{"formula": "TiWO₅(100) slab", "sg": "Pmn2₁", "case": "film thickness 9.5 Å", "xc": "r2SCAN", "surface energy σ [J m-2]": 0.85}
{"formula": "ferruccite (NaBF4)", "sg": "Cmcm", "case": "(001) surface, 13.8 Å film", "xc": "PBE", "surface energy σ [J m-2]": 0.13}
{"formula": "ordered Hf₀.₅Zr₀.₅Sn₂S₄Se₂", "sg": "Cm", "xc": "r²SCAN+D3(BJ)", "formation enthalpy [eV/atom]": -0.94}
{"formula": "PdNiSi₂", "sg": "Pmn2₁", "xc": "PBEsol", "lattice parameter a [Å]": 3.388, "unit cell dimension b [Å]": 5.371, "cell parameter along the c axis [Å]": 5.830, "D_calc [g/cm3]": 6.927, "mean nearest-neighbour distance [Å]": 2.333, "minimum interatomic distance [Å]": 2.332}
{"formula": "SnGe", "sg": "P-3m1", "case": "neutral B interstitial, 36-atom cell", "xc": "rev-vdW-DF2", "density of states within about 0.4 eV of the Fermi energy [states/eV per atom]": 0.449}
{"formula": "strontium fluoride (SrF₂)", "case": "(111)-oriented slab, ~10 Å thick", "xc": "PBEsol", "remark": "doubtful", "out-of-plane distance between the outermost atoms [Å]": 8.291}
{"formula": "ordered Zr₀.₇₅Ti₀.₂₅C", "sg": "Pm3̄m", "xc": "r2SCAN", "lattice parameter a [Å]": 4.634}
{"formula": "Cs₂PbGeBr₆", "sg": "I4/m", "xc": "HSE06@PBE", "theoretical energy gap [eV]": 1.90}
{"formula": "FeCo₄(001) slab", "sg": "Immm", "case": "film thickness 6.3 Å", "xc": "vdW-DF-cx", "WF [eV]": 4.13}
{"formula": "K₂HgO₂(100) slab", "sg": "I4/mmm", "case": "film thickness 7.8 Å", "xc": "HSE06@PBE", "theoretical energy gap [eV]": 2.75}
{"formula": "AgAu2In", "sg": "F222", "xc": "PBEsol", "average volume per atom [A^3/atom]": 17.8}
{"formula": "Ca₃PI₃", "sg": "I4₁32", "case": "neutral interstitial copper, 28 atoms/cell", "xc": "rVV10", "remark": "doubtful", "total spin magnetic moment of the cell [Bohr magnetons]": 0.152, "largest single-site spin moment (m_max) [Bohr magnetons]": 0.006}
{"formula": "ScCd₃", "sg": "P6₃/mmc", "experiment": "volume 21.05 Å³/atom (diffraction)", "xc": "SevenNet-0 (machine-learned potential)", "average volume per atom [A^3/atom]": 21.7}
{"formula": "ordered Ti₀.₅Zr₀.₅S₁.₅Se₀.₅", "sg": "P3m1", "case": "vanadium atom occupying a zirconium lattice site, site fraction 1/4", "xc": "HSE06", "remark": "doubtful: the moment doesn't fit the electron count, so bands are partly filled on this k-mesh", "theoretical E_LUMO − E_HOMO [eV]": 0.000, "total spin magnetic moment of the cell [Bohr magnetons]": 2, "largest single-site spin moment (m_max) [Bohr magnetons]": 1.560}
{"formula": "ZrS2", "sg": "P21/c", "case": "(001) surface, 12.4 Å film", "xc": "PBE", "remark": "doubtful: it includes the strain energy of another functional's geometry", "surface energy σ [J m-2]": 0.82}
{"formula": "ordered Mg₀.₅Zn₀.₅O", "sg": "P4/mmm", "xc": "PBE+D3", "remark": "doubtful: it includes the strain energy of another functional's geometry", "formation enthalpy [eV/atom]": -2.05}